Computed values

Cr5Ir6Al (No. 71) by r²SCAN => magnetic moment 0.00 μB per atom
cobalt aluminate spinel by r²SCAN+U shifted to the HSE06 gap => refractive index in the long-wavelength limit 1.77, ε_inf 3.13, n(589 nm) 1.79, constringence 58, direct absorption edge (α = 1 μm⁻¹) 5.31 eV, calculated absorption edge offset above Eg 0.21 eV [expt.: refractive index 1.815 (spinel)]
NpH2Br (R-3m), 237Np Mössbauer spectrum by r²SCAN+rVV10 => chemical isomer shift of neptunium with respect to NpAl2 22 mm/s
CeCoAl4 (No. 51) by r²SCAN => aluminum 3p occupation number per atom 2.1, centroid of the occupied Al 3p PDOS (EF = 0) -3.64 eV
Sr2Pd3Ga4Ge (No. 115) by r²SCAN => calculated VBM–CBM gap 0.00 eV
Ca2MgAu6 (No. 164) by r²SCAN (remark: metallic, and in good metals electrons carry most of the heat) => bulk-to-shear modulus ratio 7.17, longitudinal wave speed cL 2.95 km s⁻¹, speed of sound (transverse waves) 1.01 km s⁻¹, Debye-averaged speed of sound 1.15 km s⁻¹, θ_Debye 125 K, lower limit of lattice thermal conductivity 0.37 W/(m·K)
Zr2Rh5As (No. 55) by r²SCAN => Rh–As nearest-neighbor distance 2.55 angstrom, Zr–Rh nearest-neighbor distance 2.71 angstrom
Ba4NiSbO8 (No. 65) by r²SCAN+U => effective electron mass in the c direction 3.9 m_0, me* along a 4.3 m_0, effective electron mass in the b direction 9.3 m_0
Cs3PdS2 (No. 167) by r²SCAN+rVV10 => ab-plane effective electron mass 9.3 m_0, effective electron mass in the c direction 6.2 m_0
LiB6O9F (Pna21) by r²SCAN => B–O nearest-neighbor distance 1.34 angstrom, B–F nearest-neighbor distance 1.44 angstrom, Li–O nearest-neighbor distance 1.96 angstrom
CsRuS2 (No. 12) by r²SCAN+rVV10 => unsigned quadrupole coupling constant (QCC) of Ru 155 MHz, frequency of the uppermost Ru NQR line 46.4 MHz
C17H14AuClN2 (No. 2) by r²SCAN+rVV10 => average QTAIM atomic volume of N 11.1 Å³, average QTAIM atomic volume of H 6.4 Å³, average QTAIM atomic volume of Au 30.2 Å³, average QTAIM atomic volume of C 10.6 Å³, average QTAIM atomic volume of Cl 32.9 Å³
TaCoNiGa (No. 216) by r²SCAN => formation energy -0.32 eV atom⁻¹
C11H14O3 (No. 1) by r²SCAN+rVV10 => energy above hull (E_hull) 183 meV/atom, E_coh 4.75 eV atom⁻¹, mass density 1.42 g/cm3
TiNi5Ga2 (I4/mmm) by r²SCAN => V/N 11.7 Å^3/atom
TlSnBrF2 (No. 11) by r²SCAN+rVV10 shifted to the HSE06 gap => nb(589 nm) 2.12, n at 589 nm along the indicatrix axis 47° from the crystallographic c axis 2.13, refractive index at 589 nm for light polarized at 36° to a 2.27
Ba2Pd4Al3 (No. 64) by r²SCAN => ρλ product along the least favorable axis 32.4 ×10⁻¹⁶ Ω m²
RbPbYTe3 (P21/m) by r²SCAN+rVV10 => Vzz at the Y nucleus 1.06 ×10²¹ V/m², yttrium electric field gradient (EFG) asymmetry parameter 0.83
BiInTe3 (No. 11) by r²SCAN+rVV10 => calculated VBM–CBM gap 0.44 eV
C16H13ClN2S (No. 2) by r²SCAN+rVV10 => energy above hull (E_hull) 253 meV/atom, E_coh 5.07 eV atom⁻¹, mass density 1.50 g/cm3
SnTaS4 (No. 12) by r²SCAN+rVV10 => magnetic moment 0.00 μB per atom
NaScSn2F8 (No. 2) by r²SCAN+rVV10 => calculated lowest direct bandgap 4.61 eV, calculated band gap including spin-orbit coupling 4.39 eV
RbKCa2As2 (P4mm) by r²SCAN+rVV10 => energy above hull (E_hull) 2 meV/atom, E_coh 3.09 eV atom⁻¹, mass density 2.92 g/cm3
NaSO2 (No. 13) by r²SCAN => formation energy -1.54 eV atom⁻¹ [expt.: formation enthalpy -1232 kJ/mol for Na2S2O4 (298.15 K, evaluated thermochemical data)]